Compound, Space group, System, Method, Remark, Result, experiment
monoclinic MgCdZn₂Te₄, #6, "neutral zinc vacancy defect (Vac_Zn) (site 1 of 2), calculated in a cell of 32 atoms", r²SCAN+D4, "doubtful: the moment doesn't fit the electron count, so bands are partly filled on this k-mesh", total spin moment per cell 1 μB; maximum local spin moment 0.126 μB, -
tetragonal FeCo₃Ga₂, #123, -, PET-OMat-S (machine-learned potential), -, elastic stiffness coefficient c44 107.3 GPa; ν_VRH 0.319; polycrystalline P-wave velocity 5.570 km/s; S-wave velocity of the polycrystalline material 2.870 km/s; θD from elastic constants 419.5 K, -
rhombohedral CaNi₄O₈, #166, "boron substituting for oxygen (B_O) (site 1 of 2), 1/16 substitution", r²SCAN+rVV10, -, substitutional energy 1.30 eV, -
monoclinic TiSn₂TaSe₆S₂, #6, -, r²SCAN+D3(BJ), -, density 5.747 g/cm³; mean nearest-neighbour distance 2.547 Å; a-axis length 6.043 Å; lattice parameter b 3.635 Å; lattice constant c 13.21 Å; β angle of the conventional unit cell 90.14 degrees, -
hexagonal SrAuAs, #187, "mercury substituting for gold (Hg_Au) (site 2 of 2), 1/12 substitution", DFT (r2SCAN), -, density of electronic states g(E) within roughly 0.4 eV on either side of the Fermi level 0.149 states/eV per atom, -
RbK5P2, P3m1, -, hybrid DFT (HSE06), -, a-axis length 5.715 Å; lattice constant c 10.22 Å; density 1.970 g/cm³; mean nearest-neighbour distance 3.338 Å; shortest interatomic contact 3.300 Å, -
AuK2Br4, "P4/mmm, no. 123", "Rb substitutional on K, 1 in 8", DFT (r2SCAN), -, substitutional energy -0.05 eV, -
CoNi4, I4/m, "(110) surface, 11.6 Å film", TM, -, density of electronic states g(E) within roughly 0.2 eV on either side of the Fermi level 1.233 states/eV per atom; spin polarization near EF -75.49 %; maximum local spin moment 1.826 μB, -
ordered InSe₀.₅S₀.₅, -, "neutral indium vacancy defect (Vac_In) (next to 1 In, 2 S and 1 Se) in a sheet, 32-site supercell, all Δμ = 0 relative to the elemental phases", DFT (r2SCAN), -, ΔEf 3.13 eV, -
tetragonal ordered ZnS₀.₂₅Te₀.₇₅, #121, "(100) surface, 5.9 Å thick layer", PBEsol+D3, -, "calculated direct gap Eg,dir 1.394 eV", -
monoclinic CdHgZnSe₃, #8, -, hybrid DFT (HSE06), -, average volume per atom 27.0 Å^3/atom, -
cubic YAgCuIn, #216, "neutral copper antisite on the yttrium site (Cu_Y), 32-site supercell, all Δμ = 0 relative to the elemental phases", PET-OMat-S (machine-learned potential), -, ΔEf 2.25 eV, -
trigonal Mg₂YAs₂, #164, "(0001) surface, 13.7 Å thick layer", optB88-vdW, -, work function Φ 2.44 eV, -
YAgSe2, P-3m1, "(11-20) surface, 4.0 Å film", HISS, doubtful: it includes the strain energy of another functional's geometry, surface energy 0.42 J/m2, -
HfZr₂Ag, -, "(110) film, thickness t ≈ 9 Å", hybrid DFT (HSE06), -, density of electronic states g(E) within roughly 0.2 eV on either side of the Fermi level 0.849 states/eV per atom, -
Sc3NiC4, Immm, "(100) surface, 3.4 Å film", DFT (r2SCAN), -, density of electronic states g(E) within roughly 0.2 eV on either side of the Fermi level 0.479 states/eV per atom, -
orthorhombic Cd₂HgTe₃, #36, -, PET-OMAD-S (machine-learned potential), -, E_form -0.29 eV/atom, -
hexagonal NbTe₂ (niobium(IV) telluride), #194, "sheet, 2L", r²SCAN+D3(BJ), doubtful, work function Φ 5.26 eV, -
Hf2Zr2S7Te, Pm, "Se substituting for S (site 3 of 7), 1 in 14", DFT (LDA), -, density of electronic states g(E) within roughly 0.4 eV on either side of the Fermi level 0.160 states/eV per atom, -
tetragonal LaMnGe, #129, -, DFT (PBEsol), -, a-axis length 4.062 Å; lattice constant c 7.422 Å, a = 4.254 Å
Au6Cu7, R-3m, "(10-11) surface, 4.2 Å film", MACE-MPA-0 (machine-learned potential), -, surface energy 0.97 J/m2, -
Y3RhPd2InSn2, Cm, -, DFT (LDA), -, density of electronic states g(E) within roughly 0.4 eV on either side of the Fermi level 0.546 states/eV per atom, -
monoclinic ZrPdGe, #11, -, DFT (PBEsol), -, minimum optical phonon frequency ω_min at the Γ point (imaginary modes negative) 75.28 cm-1, -
monoclinic CuIn₄, #12, "neutral copper vacancy defect (Vac_Cu), in the indium-rich limit, using a cell of 30 atoms", DFT (r2SCAN), -, ΔEf 0.33 eV, -
tetragonal Hf₃Ge₂, #127, "ruthenium substituting for germanium (Ru_Ge), 1/12 substitution", DFT (PBEsol), -, density of electronic states g(E) within roughly 0.4 eV on either side of the Fermi level 0.686 states/eV per atom, -
tetragonal SrPdZnGe₂, #119, "neutral strontium interstitial (Srᵢ), 25-site supercell, all Δμ = 0 relative to the elemental phases", SevenNet-l3i5 (machine-learned potential), -, ΔEf 2.21 eV, -
rhombohedral Y₃ScO₆, #148, -, r²SCAN+SOC, -, calculated maximum bandgap in the neighbourhood of the Fermi energy 5.191 eV; calculated gap between the highest occupied and lowest unoccupied levels 5.191 eV, -
hexagonal CsSnSb, #186, "(11-20) surface, 4.5 Å thick layer", PET-OMat-S (machine-learned potential), -, surface energy 0.21 J/m2, -
CuInCr4Se8, I-4m2, "Cl substituting for Se (next to 3 Cr and 1 Cu), 1 in 16", hybrid DFT (HSE06), -, total spin moment per cell 24.88 μB; maximum local spin moment 3.328 μB, -
monoclinic CaZnAs, #12, "(010) surface, 4.2 Å thick layer", DFT (LDA), doubtful: it includes the strain energy of another functional's geometry, surface energy 0.80 J/m2, -
La2Pd4AgSi3, P-4m2, "Al substituting for Si (4-fold site), 1 in 12", DFT (r2SCAN), -, "a-axis length 4.322 Å; lattice constant c 10.23 Å; ⟨dNN⟩ (dopant site, 4-fold coordination) 2.764 Å; atomic volume change ΔΩ/Ω0 0.455 %", -
VW3Cr4, P4/mmm, -, BEEF-vdW, -, density of electronic states g(E) within roughly 0.2 eV on either side of the Fermi level 0.616 states/eV per atom, -